Computed values

OsO4 (space group I-42m) (at 2 GPa) was studied in r2SCAN+rVV10+SOC, where its volume equals 14 Å³ per atom. Measurements on OsO4 (C2) at ambient pressure find a volume of 16.43 Å³/atom (diffraction).
HfSe (space group P-6m2, hexagonal) was studied in PET-OMat-S (machine-learned potential), where its volume equals 19 Å³ per atom.